First-principles data

Task: estimate the DFT-PBEsol result for BaAg2Se2 (P-3m1, trigonal).
Answer: volume 25.5 Å3/atom

Q: What does DFT-PBEsol give for BaSb2 (P2_1/m, monoclinic) (+1.2% [001] uniaxial strain)?
A: The volume is 34.2 Å3/atom.

Q: What does DFT-PBEsol give for Pd4GeTi (P-6m2, hexagonal)?
A: The crystallographic density D_x is 10.24 g cm⁻³, the mean NN distance is 2.558 Å, the cell length a is 4.343 Å, the unit-cell edge length c is 5.425 Å and the average Ti-site bond length (11 nearest neighbors) is 2.725 Å.

Task: estimate the DFT-PBE result for ordered Sr0.875Ca0.125TiO3 (Pm-3m, cubic) (+0.5% isotropic strain within the (111) plane).
Answer: electron band mass 0.58 mₑ

Q: What does PET-OMat-S (machine-learned potential) give for NaFeAs (P4/nmm) (-2% biaxial strain in the (001) plane)?
A: The volume is 17.8 Å3/atom.

Q: What does DFT (LDA) give for CoNi2Si6 (P-3m1, trigonal) (+1% isotropic strain within the (0001) plane)?
A: The density of states within about 0.2 eV of the Fermi energy is 0.206 states/eV per atom.

Task: estimate the DFT-PBEsol result for Na3OCl (Pm-3m, cubic) (+1% isotropic strain within the (111) plane).
Answer: volume 18.2 Å3/atom
Experiment gives unstrained Na3OCl (Pm-3m) a volume of 18.18 Å³/atom (diffraction).

Task: estimate the WC result for rock-salt calcium monosulfide (Fm-3m, cubic) (+1% [001] uniaxial strain) (remark: doubtful: it includes the strain energy of another functional's geometry).
Answer: ΔE vs. the undeformed cell 2.263 meV/atom

Q: What does r2SCAN+rVV10 give for AlB3N2As2 (Pmm2, orthorhombic)?
A: The density of states within about 0.2 eV of the Fermi energy is 0.205 states/eV per atom.

Q: What does DFT (LDA) give for Sb (Pm-3m)?
A: The volume is 28.5 Å3/atom.
When Sb (Pm-3m) is measured, the volume is 31.55 Å³/atom (diffraction).

Q: What does SevenNet-0 (machine-learned potential) give for GeBiSbTe4 (I-4m2, tetragonal) (remark: without LO-TO splitting)?
A: The highest-frequency Γ mode without LO–TO splitting is 103 1/cm.

Q: What does SevenNet-0 (machine-learned potential) give for B2 CoGa (Pm-3m) (+1% biaxial strain in the (110) plane)?
A: The volume is 12.1 Å3/atom.
Measurements on unstrained CoGa (Pm-3m) find a volume of 11.92 Å³/atom (diffraction).

Task: estimate the PW91 result for AuCu (P4/mmm, tetragonal) (cell parameters taken from NiCu).
Answer: calculated E_gap 0.00 eV

Q: What does WC give for MoPt2-type VNi2?
A: The calculated E_gap is 0.00 eV.

Task: estimate the DFT-PBE result for TaNbMnNi5 (P2_1/m, monoclinic).
Answer: cell length a 4.570 Å, b 5.154 Å, unit-cell edge length c 8.722 Å and β (conventional cell) 101.2 degrees

Task: estimate the DFT-PBEsol result for orthorhombic perovskite magnesium metagermanate (uniaxially strained by +3% along [001], zero transverse strain).
Answer: ΔE vs. the undeformed cell 8.101 meV/atom and stress along the uniaxial loading direction (positive for tension) 9.600 GPa

Task: estimate the DFT-PBEsol result for TlBi2 (P6/mmm).
Answer: volume 30.6 Å3/atom

Task: estimate the PW91 result for ZnSnO3 (zinc tin trioxide) (R3c, rhombohedral) (-3.6% isotropic strain within the (0001) plane).
Answer: directional harmonic mean hole mass ⟨1/m_h*⟩⁻¹ 1.616 mₑ

Task: estimate the DFT-PBE result for a freestanding sheet of WSe2 (tungsten(IV) selenide).
Answer: calculated E_g (direct) 1.696 eV

Q: What does DFT-PBEsol give for GeSiO4 (C2221) (+1% uniaxial strain along [001])?
A: The ε(0) is 4.8.

Task: estimate the WC result for CsHgBr3 (Pm-3m, cubic).
Answer: volume 34.1 Å3/atom
In experiments on CsHgBr3 (Pm-3m), the volume is 38.42 Å³/atom (diffraction).

Task: estimate the DFT-PBEsol result for rock-salt LaP (Fm-3m) (-2.4% biaxial strain in the (001) plane) (remark: without LO-TO splitting).
Answer: highest-frequency Γ mode without LO–TO splitting 209 1/cm

Task: estimate the PBE+D3(BJ) result for BiSbTe4 (P-6m2, hexagonal).
Answer: volume 30.8 Å3/atom

Q: What does revPBE+D3(BJ) give for ordered InP0.5As0.5 (P2_13, cubic) (remark: doubtful: it includes the strain energy of another functional's geometry)?
A: The ΔE_f is -0.05 eV/atom.

Q: What does MACE-MPA-0+D3(BJ) (machine-learned potential) give for HfZrS3Se (P3m1) (+1.2% biaxial strain in the (0001) plane) (remark: without LO-TO splitting)?
A: The highest-frequency Γ mode without LO–TO splitting is 316 1/cm.

Q: What does DFT-PBE give for AgCd2FeO4 (P2/m)?
A: The density of states within about 0.2 eV of the Fermi energy is 0.238 states/eV per atom, the electron spin polarization in an energy window around E_F is 6.65 % and the largest atomic spin magnetic moment is 3.752 Bohr magnetons.

Task: estimate the DFT-PBEsol result for a freestanding sheet of ordered PbS0.5Se0.5 (biaxial strain ε_∥ = -0.75%).
Answer: mean NN distance 2.731 Å, distance between the outermost atomic planes 2.785 Å and shortest bond length from Pb to its first coordination sphere 2.677 Å

Task: estimate the DFT-PBE result for a freestanding sheet of MnGa2S4 (manganese gallium sulfide) (biaxial strain ε_∥ = +2.25%) (remark: doubtful).
Answer: vacuum work function 5.66 eV

Q: What does DFT (r2SCAN) give for Pb2AuTaO6 (Fm-3m, cubic)?
A: The density of states within about 0.2 eV of the Fermi energy is 0.259 states/eV per atom.

Q: What does DFT-PBE give for Ca2Zr2Se3Te3 (Amm2)?
A: The density of states within about 0.2 eV of the Fermi energy is 0.215 states/eV per atom.

Task: estimate the PET-OMat-S (machine-learned potential) result for NiGa2O4 (nickel gallium oxide) (R3m, rhombohedral).
Answer: volume 10.7 Å3/atom

Task: estimate the DFT (r2SCAN) result for Ag (metallic silver).
Answer: density of states within about 0.2 eV of the Fermi energy 0.258 states/eV per atom, average v_F 14.70 10⁵ m/s, Voigt–Reuss–Hill shear modulus 30.90 GPa, Young's modulus (Voigt–Reuss–Hill average) 84.34 GPa, ν (Hill average) 0.365 and polycrystalline longitudinal elastic wave velocity v_l 3.746 km s⁻¹
In experiments on it, the shear modulus is 30.3 GPa (293 K, isotropic aggregate), the Young's modulus is 82.7 GPa (isotropic), the Poisson's ratio is 0.38 (fcc) and the longitudinal speed of sound is 3.6 km/s (isotropic).